Formula & Space group & System & Functional & Atomic volume [Å³ per atom] & measured \\
\hline
ZrGeC$_2$ & P3m1 & - & r2SCAN & 14.3 & - \\
Na$_2$Ga$_2$TeSe$_3$ & C2 & - & r2SCAN & 28.1 & - \\
LaAuSO$_2$ & P2$_1$ & - & MACE-MPA-0 (machine-learned potential) & 20.1 & - \\
Li$_2$LuO$_6$I & R-3 & at a pressure of 8 GPa & CHGNet 0.3.0+D3(BJ) (machine-learned potential) & 10.5 & - \\
L12 Pt$_3$Sn & Pm-3m & - & HISS & 16.0 & volume 16.00 Å³/atom (diffraction) \\
ZnAu$_2$F$_8$ & C2/m & - & BEEF-vdW & 15.5 & ZnAu2F8 (P21/c): volume 14.07 Å³/atom (diffraction) \\
hydrogen (H) & P6$_3$/mmc & at a pressure of 2 GPa & LDA & 5.9 & - \\
WSeTe & Pm & - & r2SCAN+D3(BJ) & 23.5 & - \\
silver metaborate (AgBO$_2$) & I-42d & - & WC & 9.2 & - \\
W2MoC3 & Cm & - & PET-OMat-S (machine-learned potential) & 10.5 & - \\
tantalum mononitride (TaN) & P6$_3$/mmc & - & r2SCAN+SOC & 10.7 & volume 9.89 Å³/atom (diffraction) \\
IrBiSe & P2$_1$3 & - & PBEsol & 20.8 & - \\
Y$_2$CuIn & Fm-3m & - & MS-PBEl & 24.3 & - \\
Cd$_7$S$_2$Se$_3$Te$_2$ & R3m & - & Stillinger-Weber (force field) & 28.5 & - \\
iridium monoboride (IrB) & P-6m2 & - & optB88-vdW & 11.0 & - \\
ordered MgPb$_2$Te$_{0.5}$S$_{0.5}$Se$_2$ & C2/m & - & LDA & 25.3 & - \\
Ca$_4$BiTeSBr & I-4m2 & - & r2SCAN+D3(BJ) & 29.2 & - \\
TiSe2 & Pbcn & - & r2SCAN & 22.1 & TiSe2 (P-3m1): volume 21.80 Å³/atom (diffraction) \\
PdSe$_2$F & C222$_1$ & - & PBEsol & 18.5 & - \\
YAuP & P-6m2 & - & HISS & 19.8 & - \\
half-Heusler TiPdSn & F-43m & - & r2SCAN & 19.6 & - \\
BaFI & P-6m2 & - & PBEsol & 29.3 & BaFI (P4/nmm): volume 28.74 Å³/atom (diffraction) \\
CaF2 & Fm-3m & +2% biaxial strain in the (110) plane & PET-OMat-S (machine-learned potential) & 14.3 & unstrained CaF2 (Fm-3m): volume 13.50 Å³/atom (100 K, diffraction) \\
Hf$_2$ZrAl$_6$ & P6/mmm & - & r2SCAN & 17.6 & - \\
La$_5$Nb$_2$O$_{12}$ & C2/m & - & r2SCAN+D3(BJ) & 15.5 & - \\
LaY$_2$Fe$_3$Si$_6$ & C2/m & - & PBEsol & 16.5 & - \\
Pb$_3$CdSTe$_3$ & Amm2 & - & PBEsol & 31.4 & - \\
Cd$_2$TiSe$_2$S$_2$ & Fmm2 & - & HISS & 27.4 & - \\
BeCu$_2$GeTe$_4$ & I-42m & - & r2SCAN+rVV10 & 25.3 & - \\
GePb$_4$C & Cm & - & PBEsol & 28.7 & - \\
LaPbO$_2$Cl & P2$_1$/m & - & SevenNet-0+D3(BJ) (machine-learned potential) & 22.1 & - \\
Ca$_2$VO$_3$ & Immm & under uniaxial strain of -1.6% in the [010] direction & HSE06 & 12.2 & - \\